Computed values

TaW3GeSi7 [Cm] was studied in GGA-PBE, where its average volume per atom equals 14.1 A^3/atom.

Within PET-OMat-S (machine-learned potential), Sr2TiSnO6 [P4/mmm] is found to have an average volume per atom of 13.1 A^3/atom.

In experiments on unstrained ZnS (10-layer polytype, P63mc), the volume is 19.76 Å³/atom (diffraction). Within GGA-PBE, 10H-ZnS (-2.4% [0001] uniaxial strain) is found to have an average volume per atom of 19.9 A^3/atom.

Within GGA-PBE, BaPbSn2O6 [Amm2] (ε_biax = +1.6% in the (001) plane) is found to have an average volume per atom of 14.8 A^3/atom.

Within PBE+U, Cs2KCr2F9 [P63/mmc] is found to have an average volume per atom of 18.6 A^3/atom.

Experimentally, unstrained NaNbS2 (P63/mmc) has a volume of 17.81 Å³/atom (diffraction). NaNbS2 [P63/mmc] (ε_biax = -2.25% in the (0001) plane) was studied in rVV10, where its average volume per atom equals 17.7 A^3/atom.

Within MACE-MPA-0 (machine-learned potential), GeSiCSn [Pmn21] (+1% [001] uniaxial strain) is found to have an average volume per atom of 18.8 A^3/atom.

Mg10TlIn [C2] (-1.2% biaxial strain in the (001) plane) was studied in GGA-PBEsol, where its average volume per atom equals 22.3 A^3/atom.

In experiments on unstrained SrZrO3 (Pnma), the volume is 13.79 Å³/atom (diffraction). Within rigid-ion Morse (force field), SrZrO3 [Pnma] (ε_biax = +2.25% in the (001) plane) is found to have an average volume per atom of 14.4 A^3/atom.

Within PET-OMat-S (machine-learned potential), PdP2 [C2/c] (+1.5% biaxial strain in the (001) plane) is found to have an average volume per atom of 17.4 A^3/atom.

Within GGA-PBEsol, TaMnH [Amm2] is found to have an average volume per atom of 10.2 A^3/atom.

Within MACE-MPA-0 (machine-learned potential), CdHgSTe [R3m] (at 1 GPa) is found to have an average volume per atom of 31.1 A^3/atom.